According to GGA-PBE, L10 PdZn in P4/mmm, no. 123 has a bulk modulus of 141 GPa. At the PET-OMAD-S (machine-learned potential) level, rock-salt ScSb in Fm-3m shows a bulk modulus of 68 GPa. Experimentally, it has a bulk modulus of 58 GPa. At the GGA-PBEsol level, arsenopyrite-type OsAsS shows a bulk modulus of 191 GPa. At the GGA-PBEsol level, zinc-blende aluminum antimonide (at 8 GPa) shows a bulk modulus of 86 GPa. Measurements on AlSb (F-43m) at ambient pressure find a bulk modulus of 56 GPa. According to PBE+D3(BJ), brucite (MgH2O2) (+1% [11-20] uniaxial strain) has a bulk modulus of 56 GPa. Experimentally, unstrained MgH2O2 (P-3m1) has a bulk modulus of 46 GPa (Brillouin scattering). At the GGA-PBEsol level, hafnium disulfide (HfS2) in P2_1/c, no. 14 shows a bulk modulus of 76 GPa. As measured, HfS2 (P-3m1) has a bulk modulus of 31.9 GPa. According to GGA-PBEsol, B2 YMg has a bulk modulus of 43 GPa. Experiment gives YMg (Pm-3m) a bulk modulus of 42 GPa (Voigt average from measured stiffnesses). According to r²SCAN, TiAgAl2 in P-6m2, no. 187 has a bulk modulus of 114 GPa.